Simulation summary

LuBeAlC2 (P3m1) / DFT (r2SCAN) / formation energy from the elements: -0.50 eV per atom
double perovskite Ca2NiWO6 / r2SCAN+U / formation energy from the elements: -2.63 eV per atom
MnFe2P6 (P2/m) / DFT (PBE) / formation energy from the elements: -0.53 eV per atom
CuS4 (P2) / DFT (PBE) / formation energy from the elements: -0.05 eV per atom
RuRhGaGe2 (Pcca) / DFT (r2SCAN) / formation energy from the elements: -0.44 eV per atom
SrTeO3 (P21/c) / DFT (r2SCAN) / formation energy from the elements: -2.11 eV per atom
HCl3O5 (P1) / r2SCAN+D4 / formation energy from the elements: -0.03 eV per atom
CsRb3(CN2)2 (P-3m1) / DFT (r2SCAN) / formation energy from the elements: -0.51 eV per atom
GdAu2In (Fm-3m) / DFT (PBE) / formation energy from the elements: -0.70 eV per atom
LiMn3O6 (Cm) / DFT (r2SCAN) / formation energy from the elements: -2.10 eV per atom
CoCr2O5 (C2/c) / DFT (PBE) / formation energy from the elements: -1.63 eV per atom
LiMnSb (P4222) / DFT (r2SCAN) / formation energy from the elements: -0.47 eV per atom
PdCl3 (C2/c) / r2SCAN+rVV10 / formation energy from the elements: -0.66 eV per atom
RbKPtC2 (P21/m) / r2SCAN+rVV10 / formation energy from the elements: -0.13 eV per atom
Li3V6O13 (Cm) / r2SCAN+U / formation energy from the elements: -2.42 eV per atom
Mn2ReCl7 (C2) / r2SCAN+rVV10 / formation energy from the elements: -1.22 eV per atom
Rb2CuTaS4 (C2) / r2SCAN+rVV10 / formation energy from the elements: -1.27 eV per atom
Mn2Cr4Te7S (R3m) / DFT (r2SCAN) / formation energy from the elements: -0.56 eV per atom
LiScGe (P63mc) / DFT (r2SCAN) / formation energy from the elements: -0.71 eV per atom
Li2Pd2In (P41212) / DFT (r2SCAN) / formation energy from the elements: -0.46 eV per atom
ScTi3CN3 (Pm-3m) / DFT (r2SCAN) / formation energy from the elements: -1.77 eV per atom
SrCa(SO4)2 (Amm2) / r2SCAN+rVV10 / formation energy from the elements: -2.44 eV per atom
Sr2Sb (I4/mmm) / DFT (r2SCAN) / formation energy from the elements: -1.05 eV per atom
RuTe2 (P-3m1) / r2SCAN+rVV10 / formation energy from the elements: -0.13 eV per atom [measured: RuTe2 (Pa-3): formation enthalpy = -121.1 kJ/mol (powder, 298.15 K, Knudsen effusion mass spectrometry at 860-1030 K)]
SrIrZn4 (Cmcm), NSP calculation / DFT (r2SCAN) / formation energy from the elements: -0.28 eV per atom
Mn3B10 (P-1) / DFT (r2SCAN) / formation energy from the elements: -0.14 eV per atom
Ta4W2C3N3 (R-3m) / DFT (r2SCAN) / formation energy from the elements: -0.68 eV per atom
ScNi3BeGa (R3m) / DFT (r2SCAN) / formation energy from the elements: -0.49 eV per atom
Ti3AsTe2 (R-3m) / r2SCAN+rVV10 / formation energy from the elements: -0.89 eV per atom
Pt2Ge3Ir2S5 (P1) / DFT (r2SCAN) / formation energy from the elements: -0.56 eV per atom
NaPd2H2 (P-3m1) / DFT (r2SCAN) / formation energy from the elements: -0.20 eV per atom
Hg4AlBr4 (P-1) / r2SCAN+D4 / formation energy from the elements: -0.68 eV per atom